Simulation summary

Task: estimate the DFT-LDA result for S2Te2VW [P-6m2].
Answer: net magnetization 0.15 μ_B/atom

Task: estimate the DFT (PBEsol) result for rock-salt potassium fluoride (remark: without LO-TO splitting).
Answer: highest optical phonon frequency at Γ 183 cm-1
Measurements on it find a highest zone-centre phonon of 185.8 cm⁻¹.